Computed values

DFT-PBEsol run on CuAuSr2 [P2_1/m] finished: average volume per atom = 27.7 A^3/atom
DFT-r2SCAN run on InAg4 [I4/m] finished: average volume per atom = 18.2 A^3/atom
PBEsol+D3(BJ) run on Al3In4Sb7 [Cm], substitutional Bi impurity at the Sb site (site 5 of 7), substitution level 1/21 finished: calculated max. energy gap near EF = 0.211 eV, calculated HOMO-LUMO energy gap ΔEHL = 0.211 eV
HSEsol run on (100) perovskite cadmium metastannate surface, 5.6 Å thick film (remark: doubtful: it includes the strain energy of another functional's geometry) finished: surface energy = 1.23 J m⁻²
WC run on Mg3S2Se [Immm] finished: calculated minimum direct band gap = 2.274 eV
PBEsol+SOC run on K2PuCl6 [C2/m] finished: magnetization M = 0.41 μ_B/atom
r2SCAN+D3(BJ)-ATM run on Zn6S5Te [C2] finished: calculated Eg = 2.22 eV
r2SCAN+D3(BJ) run on Sn2Se3 [R-3c], (0001) surface, 6.5 Å film finished: EA = 4.43 eV
r2SCAN+SOC run on SrMgAg [P4/nmm] (remark: doubtful: it includes the strain energy of another functional's geometry) finished: formation energy from the elements = -0.22 eV/atom
DFT-r2SCAN run on HfTaS3Se [Pm], sheet, 1 layer (remark: doubtful) finished: density of states within about 0.2 eV of the Fermi energy = 0.375 states/eV per atom
DFT-PBEsol run on cubic zirconium pyrovanadate [Pa-3], substitutional Bi impurity at the Zr site, substitution level 1/4 finished: energy of substitution = 8.17 eV
G0W0+BSE run on Zn3MgC4N8 [R-3m] finished: RI at 589 nm (incl. excitons) = 2.023
DFT-HSE06 run on ZrO2 [Pca21] finished: unit cell dimension a = 5.268 angstrom, b = 5.058 angstrom, c-axis lattice parameter = 5.083 angstrom [expt.: a = 5.26, b = 5.068, c = 5.077 Å (diffraction, on the paper's own axes)]
r2SCAN0 run on cubic pyrochlore scandium digermanate finished: median optical transition energy = 11.60 eV
r2SCAN+SOC run on (110) SnCuRhMg surface [F-43m], 11.1 Å thick film finished: density of states within about 0.2 eV of the Fermi energy = 0.403 states/eV per atom
DFT-HSE06 run on NiTe (nickel monotelluride) [R3m], (11-20)-oriented surface, 15.5 Å thick film finished: WF = 4.84 eV
HISS run on (11-20) Ac2S2Te surface [P-3m1], 7.3 Å thick film finished: IP = 4.69 eV
DFT-r2SCAN run on Ni8Fe3Mn [Fmmm] finished: average volume per atom = 11.1 A^3/atom
DFT-PBEsol run on Nb4Co3IrPb4 [P-43m] finished: average electron effective mass = 1.13 mₑ
DFT-PBEsol run on Y2C3N6 [C2/m] finished: formation energy from the elements = -0.88 eV/atom
DFT-r2SCAN run on (010) Co3Si surface [Cmcm], 7.3 Å thick film finished: magnetization M = 1.02 μ_B/atom
HSE06@PBE run on (11-20) HgCdS2 surface [R3m], 6.2 Å thick film finished: IP = 6.34 eV
HISS run on Ba3SrNb2O9 [P-3m1], As substituting for Nb, 1 in 4 finished: calculated max. energy gap near EF = 5.335 eV, calculated HOMO-LUMO energy gap ΔEHL = 5.335 eV
DFT-r2SCAN run on AlCu3 [P6_3/mmc] finished: unit cell dimension a = 5.161 angstrom, c-axis lattice parameter = 4.183 angstrom, theoretical density = 7.489 g/cc, ⟨dNN⟩ = 2.565 angstrom, Al–neighbour distance averaged over the 12 closest atoms = 2.577 angstrom
DFT-r2SCAN run on (100) HgLi2SiSe4 surface [I-42m], 5.7 Å thick film finished: IP = 5.55 eV
SevenNet-l3i5 (machine-learned potential) run on Y5Ru4Ni [P4/mmm] finished: average volume per atom = 19.9 A^3/atom
SevenNet-l3i5 (machine-learned potential) run on Sn3Au8Ca3 [P-1], neutral O at an interstitial site, 28-atom cell, μi = μi(pure element) finished: energy of formation = -1.96 eV
DFT-HSE06 run on (101) Rb2TeO2F4 surface [I4/m], 20.4 Å thick film finished: calculated minimum direct band gap = 5.385 eV
DFT-HSE06 run on (001) Al3Pt2Sr2 surface [C2/m], 6.5 Å thick film (remark: doubtful: it includes the strain energy of another functional's geometry) finished: surface energy = 1.18 J m⁻²
DFT-r2SCAN run on Ta3B4 [Immm], substitutional Ru impurity at the Ta site (7-fold site), substitution level 1/15 finished: energy of substitution = 1.73 eV
DFT-r2SCAN run on FeCs4O3 [P-1] finished: highest spin moment of any atom = 3.264 μB
DFT-HSE06 run on Cu2ZnSnS4 (copper zinc tin sulphide) [I-42m], substitutional Fe impurity at the Zn site, substitution level 1/4 finished: unit cell dimension a = 5.447 angstrom, c-axis lattice parameter = 10.90 angstrom, avg. dopant–NN distance (4 neighbors) = 2.360 angstrom, change in average atomic volume = 0.111 %